First-principles data

triclinic (XeF2)(N2O4) [P-1, No. 2] was studied in hybrid DFT (HSE06), where its calculated band gap Eg equals 3.90 eV. Within DD-r2SCANH with spin-orbit coupling, La2MgZrO6 [P21/c] is found to have a calculated band gap Eg of 6.88 eV. tetragonal LaY2Mg2 [I4/mmm, No. 139] was studied in DFT (r2SCAN), where its calculated band gap Eg equals 0.00 eV. Within hybrid DFT (HSE06), tetragonal MgCdTe2 [I-42d, No. 122] is found to have a calculated band gap Eg of 2.45 eV. orthorhombic MgCdSe2 [Pna2_1, No. 33] was studied in hybrid DFT (HSE06), where its calculated band gap Eg equals 2.58 eV. AlSiSe3 [P-31m] was studied in hybrid DFT (HSE06), where its calculated band gap Eg equals 2.55 eV. Within hybrid DFT (HSE06), Ba8Bi4O3 [C2] is found to have a calculated band gap Eg of 0.00 eV. Within hybrid DFT (HSE06), BiScTeO6 [P-31c] is found to have a calculated band gap Eg of 3.45 eV. Within HSEsol, monoclinic Mg2CdSe3 [Cc, No. 9] is found to have a calculated band gap Eg of 2.79 eV. Within hybrid DFT (HSE06), tetragonal MgBeGe2As4 [I-42m, No. 121] is found to have a calculated band gap Eg of 0.43 eV. Within G0W0 with spin-orbit coupling, gamma′-gallium(II) selenide is found to have a calculated band gap Eg of 2.00 eV. When GaSe (phase not stated) is measured, the band gap is 2.03 eV. Within hybrid DFT (HSE06), triclinic In3AsSe6 [P-1, No. 2] is found to have a calculated band gap Eg of 1.41 eV. Within hybrid DFT (HSE06), tetragonal DyCuOSe [P4/nmm, No. 129] (remark: 4f levels left out) is found to have a calculated band gap Eg of 2.40 eV. tetragonal Ba4In2O [I4_1/amd, No. 141] was studied in DFT (r2SCAN), where its calculated band gap Eg equals 0.00 eV. Within hybrid DFT (HSE06), Ba3Gd2O7 [I4/mmm] is found to have a calculated band gap Eg of 0.00 eV. tetragonal Li3Ba2AgBi4 [P-4m2, No. 115] was studied in r2SCAN+rVV10, where its calculated band gap Eg equals 0.00 eV. Cu2Sb [P4/nmm] was studied in r2SCAN+rVV10, where its calculated band gap Eg equals 0.00 eV. In the lab, it shows a band gap of 0 eV (a metal, no gap). Within hybrid DFT (HSE06), Ca5V3O13 [P63/m] is found to have a calculated band gap Eg of 3.42 eV. Within r2SCANh, monoclinic Li4Sr3Ge2N6 [C2/m, No. 12] is found to have a calculated band gap Eg of 3.42 eV. monoclinic KVO2(SO4)·H2O [P2_1/c, No. 14] was studied in hybrid DFT (HSE06), where its calculated band gap Eg equals 4.82 eV. α-BaZn2As2 was studied in hybrid DFT (HSE06), where its calculated band gap Eg equals 0.72 eV. Experiment gives BaZn2As2 (tetragonal ThCr2Si2-type (beta), I4/mmm) a band gap of 0.23 eV (ceramic, four-probe dc conductivity). LaNb3O9 [C2/m] was studied in hybrid DFT (HSE06), where its calculated band gap Eg equals 3.33 eV. In the lab, LaNb3O9 (perovskite) shows a band gap of 3.22 eV. monoclinic SrSi2O5 [C2/c, No. 15] was studied in G0W0 with spin-orbit coupling, where its calculated band gap Eg equals 7.87 eV. tetragonal CaHgSn2P4 [I-4, No. 82] was studied in hybrid DFT (HSE06), where its calculated band gap Eg equals 1.08 eV.